Computed values

With DFT (PBEsol), we obtain for Al4BPSb4 in Cm, no. 8 a V/N of 25.2 Å^3/atom.
With MACE-MPA-0 (machine-learned potential), we obtain for HfMoZr4N6 in Pm a V/N of 11.9 Å^3/atom.
With DFT (PBEsol), we obtain for O7Ti2V2 in C2/m, no. 12 a V/N of 11.9 Å^3/atom.
With HSE06 hybrid DFT, we obtain for BaIn2O4 in P21/m a V/N of 15.7 Å^3/atom. When BaIn2O4 (P21/c) is measured, the volume is 14.68 Å³/atom (diffraction).
With PET-MAD-S 1.6 (machine-learned potential), we obtain for FrH3K2 in P-3m1, no. 164 a V/N of 26.7 Å^3/atom.
Calculations on CaPRu in P4/nmm, no. 129 with r2SCAN meta-GGA yield a V/N of 18.6 Å^3/atom.
Calculations on Hf2PbPt in P4/mmm, no. 123 with r2SCAN meta-GGA yield a V/N of 19.9 Å^3/atom.
Calculations on CuHgO2 in C2/m with r2SCAN meta-GGA (remark: doubtful) yield a V/N of 13.8 Å^3/atom.
Calculations on Ir8W in I4/mmm, no. 139 with r2SCAN meta-GGA yield a V/N of 14.3 Å^3/atom.
Calculations on CoNi in P-6m2, no. 187 with BEEF-vdW yield a V/N of 11.0 Å^3/atom.
With DFT (PBEsol), we obtain for CdMgTe3Zn in Imm2, no. 44 a V/N of 31.7 Å^3/atom.
With rigid-ion Morse (force field), we obtain for Ba3GeO9Si2 in R-3m, no. 166 a V/N of 12.5 Å^3/atom.
Calculations on Bi2Li2O4Se2Zr in I4/mmm, no. 139 with MACE-MPA-0 (machine-learned potential) yield a V/N of 15.8 Å^3/atom.
Calculations on Ag2F8GaNi in Cmmm, no. 65 with r2SCAN meta-GGA yield a V/N of 13.5 Å^3/atom.
With DFT (PBEsol), we obtain for Pd3Te4 in C2/m, no. 12 a V/N of 22.7 Å^3/atom.
With r2SCAN meta-GGA, we obtain for AuCuRu4Sc6 in I4/mmm, no. 139 a V/N of 17.0 Å^3/atom.
With DFT (PBEsol), we obtain for beta-sodium azide a V/N of 14.6 Å^3/atom.
With r2SCAN meta-GGA, we obtain for Ti2Pt6CuAg3 in Cm a V/N of 15.3 Å^3/atom.
Calculations on Co3RhY2 in R-3m, no. 166 with r2SCAN meta-GGA (remark: not the ground state; doubtful) yield a V/N of 16.2 Å^3/atom.
With PET-OMat-S (machine-learned potential), we obtain for As3Ba in C2/m, no. 12 a V/N of 29.2 Å^3/atom.
With DFT (PBEsol), we obtain for AsCdGeP in Cc, no. 9 a V/N of 23.5 Å^3/atom.
With DFT (PBEsol), we obtain for SSeZr3 in Cmcm, no. 63 a V/N of 19.8 Å^3/atom.
Calculations on AlGaRu in Fdd2, no. 43 with HSE06 hybrid DFT yield a V/N of 13.7 Å^3/atom.
With DFT (PBEsol), we obtain for AuBr3K in C2/m, no. 12 a V/N of 31.3 Å^3/atom.
With r2SCAN+SOC, we obtain for ordered Hf0.5Ti0.5Ag in Cmm2, no. 35 a V/N of 18.1 Å^3/atom.
With PET-OMAD-S (machine-learned potential), we obtain for AuMg2Rh in Fm-3m, no. 225 a V/N of 15.6 Å^3/atom.
Calculations on ordered Si0.25Ge0.75C in Amm2, no. 38 with HSE06 hybrid DFT yield a V/N of 12.0 Å^3/atom.
Calculations on strontium disilicide in P-3m1, no. 164 with DFT-LDA yield a V/N of 22.3 Å^3/atom. As measured, SrSi2 (P4332) has a volume of 23.04 Å³/atom (diffraction).
Calculations on LaNa2O6Ru in I4/mmm, no. 139 with N12 yield a V/N of 14.7 Å^3/atom.
With r2SCAN meta-GGA, we obtain for Hg3Pb3S5Se in Cm, no. 8 a V/N of 28.0 Å^3/atom.
Calculations on AuBa8Cu3Ir4 in R3m, no. 160 with r2SCAN meta-GGA yield a V/N of 36.3 Å^3/atom.
Calculations on Pb2Cd2SnSe5 in R-3m with SevenNet-0 (machine-learned potential) yield a V/N of 26.9 Å^3/atom.